First-principles data

DFT (LDA) gives Ti6TaSiC4 (P-6m2) a density of states within about 0.4 eV of the Fermi level of 0.438 states/eV per atom.
BLYP predicts that RuPSe (#14) ((001) plane strained biaxially by +0.75%) has a volume of 18.3 Å³ per atom.
DFT-PBEsol predicts that ZrSn$_2$O$_6$ (#162) has a lowest optical phonon at the zone centre (negative if imaginary) of 99.10 cm⁻¹, a mean electronic relative permittivity of 4.800, a long-wavelength refractive index (mean over directions) of 2.191 and a birefringence (extraordinary less ordinary index) of -0.055.
DFT-HSE06 gives Mg$_6$Zr$_2$NbPb$_3$ (#12) a density of states within about 0.4 eV of the Fermi level of 0.398 states/eV per atom.
DFT-r2SCAN gives Ti$_4$Zn$_3$ (#191) a density of states within about 0.2 eV of the Fermi level of 1.164 states/eV per atom.
PET-OMat-S (machine-learned potential) predicts that Hf$_5$ZrO$_3$ (#157) has an elastic constant C44 of 86.35 GPa, a Poisson's ratio (Hill average) of 0.284, a longitudinal speed of sound in a polycrystal of 4.590 km/s, a transverse speed of sound in a polycrystal of 2.522 km/s and an elastic Debye temperature of 335.2 K.
DFT-r2SCAN predicts that Sc2CuIn (P4/mmm) (at 1 GPa) has a volume of 19.4 Å³ per atom.
DFT-PBEsol predicts that AlB2-type VB$_2$ has a volume of 7.7 Å³ per atom. When VB2 (P6/mmm) is measured, the volume is 7.82 Å³/atom (diffraction).
r²SCAN+SOC predicts that Na$_2$SrSnBr$_6$ (#146) has a formation energy of -1.78 eV per atom.
rMS-RPBEl predicts that Ca3InO (Pm-3m) (at 4 GPa) has a volume of 22.5 Å³ per atom.
DD-PBE0 gives ordered Hf$_{0.5}$Ti$_{0.5}$SiO$_4$ (#119) a theoretical band gap of 4.55 eV.
DFT-PBEsol gives SrLaCo2N2 (P-4m2) an elastic constant C33 of 181.9 GPa, an elastic constant C44 of 39.75 GPa, a Poisson's ratio (Hill average) of 0.309, a longitudinal speed of sound in a polycrystal of 5.573 km/s, a transverse speed of sound in a polycrystal of 2.930 km/s and an elastic Debye temperature of 387.7 K.
GFN1-xTB (tight binding) gives beta1-Ni$_3$Si (-1% [110] uniaxial strain) a volume of 12.6 Å³ per atom.
DFT-PBEsol gives GaAl$_4$N$_2$As$_3$ (#119) an elastic constant C44 of 63.29 GPa, a Poisson's ratio (Hill average) of 0.299, a Vickers hardness (empirical estimate) of 7.075 GPa, a longitudinal speed of sound in a polycrystal of 6.193 km/s, a transverse speed of sound in a polycrystal of 3.316 km/s and an elastic Debye temperature of 430.7 K.
DFT-r2SCAN predicts that Sc2VPO8 (I-4m2) has a density of 3.710 g/cm³, a mean distance to the nearest neighbour of 1.711 Å, a lattice constant a of 6.710 Å, a lattice constant c of 5.960 Å, a mean distance from V to its 4 nearest neighbours of 1.700 Å and a mean distance from P to its 4 nearest neighbours of 1.541 Å.
PET-OMat-S (machine-learned potential) gives Ti6AgSn (P-6m2) a shear modulus (Hill average) of 48.53 GPa, a Young's modulus (Hill average) of 127.3 GPa, an elastic constant C11 of 179.5 GPa, an elastic constant C12 of 87.31 GPa, an elastic constant C13 of 71.14 GPa and an elastic constant C33 of 196.8 GPa.
HSEsol predicts that Cu$_4$BP (#123) has a theoretical band gap of 0.00 eV.
DFT-PBEsol gives Na$_2$TlInCl$_4$ (#10) (remark: doubtful) a hole mass (harmonic mean over directions) of 1.078 m_e.
DFT-r2SCAN gives Cs2InGaSe4 (C2) a mean electronic relative permittivity of 4.035 and a long-wavelength refractive index (mean over directions) of 2.009.
DFT-r2SCAN predicts that KAgO$_2$ (#12) has a formation energy of -0.81 eV per atom.
MACE-MPA-0+D3(BJ) (machine-learned potential) predicts that NaLiBaSnO$_4$ (#82) has a bulk modulus of 69 GPa.
DFT-HSE06 predicts that CrRu$_2$Pb (#166) has a formation energy of 0.12 eV per atom.
DFT-PBEsol gives Hg2Zn4S3Se3 (P3m1) (-2% uniaxial strain along [0001]) (remark: without LO-TO splitting) a highest zone-center phonon frequency of 334 cm⁻¹.
DFT-HSE06 predicts that NbW$_4$Mo (#2) has a theoretical band gap of 0.00 eV.
GAM gives ordered CuIn$_{0.5}$Ga$_{0.5}$S$_2$ (#82) a theoretical band gap of 0.74 eV.
HISS predicts that ordered RbVBr$_{2.5}$Cl$_{0.5}$ (#38) (remark: not the ground state) has a net magnetic moment of 0.60 μB per atom.
DFT-PBEsol predicts that Pb4Zn2S3Se3 (P3m1) has a density of 6.091 g/cm³, a mean distance to the nearest neighbour of 2.596 Å, a lattice constant a of 4.000 Å, a lattice constant c of 25.43 Å and a mean distance from the Pb site to its 4 nearest neighbours of 2.894 Å.
HISS gives Rb2GaH5 (I4mm) a mean electron effective mass of 0.77 electron masses.
DFT-r2SCAN gives MnGaO$_3$ (#194) (in the NiGaO$_3$ lattice) (remark: without LO-TO splitting) a highest zone-center phonon frequency of 737 cm⁻¹.
DFT-r2SCAN gives WMoN (#129) a resistivity times mean free path, ρλ (along c) of 29.40 10⁻¹⁶ Ω m².
DFT-PBEsol gives RbBrF$_2$ (#194) a volume of 26.9 Å³ per atom.
MACE-MPA-0 (machine-learned potential) predicts that ZrTiPd (P4/nmm) (+1.6% biaxial strain in the (001) plane, other dimensions held) (remark: without LO-TO splitting) has a highest zone-center phonon frequency of 256 cm⁻¹.